IrB (space group Pnma, No. 62), (010) surface plane, 7.7 Å thin film
functional: DFT-HSE06
theoretical VBM–CBM gap: 0.00 eV

Y8As3Te4S (space group R-3m, No. 166)
functional: PET-OMat-S (machine-learned potential)
heat of formation: -1.56 eV per atom

MoGe2O6 (space group C2/c), (001) surface, 7.9 Å film
functional: DFT-HSE06
remark: doubtful: the run may have ended in a false, metastable or unconverged electronic or spin state
work function φ: 5.90 eV

Ni3P (space group Cmcm), (001) surface, 6.6 Å film
functional: DFT-r2SCAN
average nearest-neighbour interatomic distance: 2.194 Å
film thickness measured between the outermost atomic centers: 5.381 Å
minimum interatomic distance: 2.150 Å

Rb7Au5O2 (space group Immm, No. 71), neutral O vacancy, relative to the pure elements, supercell of 28 atoms
functional: DFT-HSE06
remark: doubtful: it includes the strain energy of another functional's geometry
defect formation enthalpy ΔH_f: 3.38 eV

NbW (space group Cmmm, No. 65), (010) surface plane, 4.5 Å thin film
functional: LDA+SOC
density of states N(E) averaged over approximately E_F ± 0.2 eV: 1.163 states/eV per atom

EuTl3 (space group Pm-3m, No. 221), (111) surface plane, 8.2 Å thin film
functional: EV93
remark: doubtful
density of states N(E) averaged over approximately E_F ± 0.2 eV: 1.130 states/eV per atom

Ba3NbFe2O9 (space group P-3m1)
functional: DFT-PBEsol
density of states N(E) averaged over approximately E_F ± 0.4 eV: 0.233 states/eV per atom
spin polarisation of the electronic states near the Fermi level: -46.71 %
Voigt–Reuss–Hill shear modulus: 90.20 GPa
Young's modulus (Voigt–Reuss–Hill average): 227.8 GPa
C11: 293.8 GPa
C12: 100.8 GPa

BaRhB (space group P4/nmm, No. 129), Cu substituting for Rh, 1 in every 8 substituted
functional: r²SCAN+SOC
density of states N(E) averaged over approximately E_F ± 0.4 eV: 0.618 states/eV per atom

Sn3CuAg2 (space group R-3c, No. 167)
functional: AM05
remark: doubtful: it includes the strain energy of another functional's geometry
alloy formation enthalpy from the P63/mmc parent compounds SnCu and SnAg: 25.53 meV atom⁻¹

SrBe2N2 (space group I4/mcm, No. 140), (100) surface plane, 8.4 Å thin film
functional: DFT-PBEsol
EA: 3.02 eV

La2NiO4 (space group Cmce)
functional: r²SCAN+rVV10
maximum spin magnetic moment on a single atom: 1.660 μB
experiment: ordered moment 1.7 μB (for Ni, roughly, by neutron diffraction)

PbB2O3F2 (space group P31m, No. 157), atomically thin sheet, 1-layer-thick film
functional: TPSS
remark: doubtful
VBM depth below vacuum: 10.88 eV

InSe, atomically thin sheet
functional: rSCAN
VBM depth below vacuum: 6.26 eV

CrRh2 (space group P6_3/mmc, No. 194), (0001) surface plane, 12.7 Å thin film
functional: DFT-HSE06
density of states N(E) averaged over approximately E_F ± 0.2 eV: 0.617 states/eV per atom

Ca2Cu2Ga (space group C2/c, No. 15)
functional: DFT-r2SCAN
volume: 20.4 Å3/atom

Sc4RhPd2Ga (space group R-3m, No. 166), Al substituting for Ga, 1 in every 4 substituted
functional: SevenNet-l3i5 (machine-learned potential)
substitutional energy: 0.29 eV

NiAs-type MgTe (space group P63/mmc), Ta substituting for Mg, 1 in 36
functional: DD-r²SCANH
theoretical energy gap between occupied and unoccupied states: 1.020 eV
total spin magnetic moment of the cell: 3 μB
maximum spin magnetic moment on a single atom: 1.735 μB

Ba2Cu2Cr2Te5S (space group Pm)
functional: SevenNet-0 (machine-learned potential)
highest Γ-point phonon frequency of the simulation cell: 235.5 1/cm

A15 Mo3Al (space group Pm-3n)
functional: r²SCAN-L
density of states N(E) averaged over approximately E_F ± 0.4 eV: 0.455 states/eV per atom

H3Sn2PCO3Cl2 (space group P-1, No. 2), Si substituting for P, 1 in every 4 substituted
functional: rVV10
total spin magnetic moment of the cell: 1 μB
maximum spin magnetic moment on a single atom: 0.150 μB

Sr2PdGa10 (space group I4/mmm, No. 139), (101) surface plane, 12.9 Å thin film
functional: SG4
theoretical VBM–CBM gap: 0.00 eV

1T-ZrTe2, Ga substituting for Zr, Ga doping level: 25%
functional: HSE06+D3(BJ)
density of states N(E) averaged over approximately E_F ± 0.4 eV: 0.336 states/eV per atom

MgY2Au (space group P4/mmm), (110) surface, 7.8 Å film
functional: HISS+SOC
work function φ: 3.62 eV

RuCo6Rh2 (space group Immm, No. 71)
functional: MACE-MPA-0 (machine-learned potential)
heat of formation: 0.10 eV per atom

In4GaP5 (space group I-4m2, No. 119)
functional: r²SCAN+D3(BJ)
volume: 24.3 Å3/atom

PdPtAg7 (space group P-6)
functional: PET-OMAD-S (machine-learned potential)
bulk elastic modulus: 132 GPa

Tl2ZrBr6 (space group C2/m)
functional: DFT-r2SCAN
unit-cell parameter a: 12.93 Å
b: 7.484 Å
c-axis lattice parameter: 7.695 Å

VPt4 (space group I4/m, No. 87), (110) surface plane, 13.0 Å thin film
functional: DFT-PBEsol
work function φ: 5.13 eV

Pb2Cd2S3Te (space group Cm), (010) surface, 10.2 Å film
functional: HSEsol+SOC
EA: 3.88 eV

Cr2Mn (space group P-3m1, No. 164)
functional: DFT-PBEsol
volume: 10.9 Å3/atom

TiMoSi (space group Pnma, No. 62), (001) surface plane, 4.0 Å thin film
functional: HISS
work function φ: 4.57 eV